Simulation summary

| crystal | symmetry | system | theory | result | experiment |
|---|---|---|---|---|---|
| SnZrGe2Se8 | Pmm2 | P = 4 GPa | PBE+D3(BJ) | distance from selenium to the furthest atom in its first coordination sphere 2.762 Å; relative volume change -8.421 % | - |
| ZnO | P42/mnm | +2% biaxial strain in the (001) plane | DFT-PBEsol | electron effective mass m* 0.14 m0 | unstrained ZnO (hexagonal, P63mc): electron mass 0.27 m_e (300 K) |
| ferroelectric LiNbO3 | R3c | - | DFT-PBEsol | mean atomic volume 10.5 Å³ per atom | volume 10.62 Å³/atom (293 K, diffraction) |
| Co2NiCu | Cm | - | DFT-r2SCAN | density of states within about 0.2 eV of the Fermi energy 0.909 states/eV per atom; average band velocity magnitude at EF 2.993 10⁵ m/s; spin polarization near the Fermi level -68.30 %; maximum site-projected spin moment 1.956 Bohr magnetons | - |
| TaNbO5 | Pmn21 | +1% uniaxial strain along [010], other dimensions held | DFT (LDA) | average nearest-neighbor distance 1.880 Å; minimum distance from Nb to its nearest neighbors 1.803 Å; distance from niobium to the furthest atom in its first coordination sphere 2.197 Å | - |
| MgZr2N3Cl | P4/mmm | - | DFT-PBEsol | mean atomic volume 13.5 Å³ per atom | - |
| ZrCuPb | P6_3/mmc | +2.4% (0001) biaxial strain, out-of-plane dimension fixed | PW91 | density of states within about 0.2 eV of the Fermi energy 0.434 states/eV per atom; strain energy Es 16.07 meV/atom; average in-plane stress (tensile positive) 4.798 GPa | - |
| PbBi | R-3m | - | LAK | ΔHf 0.15 eV per atom | - |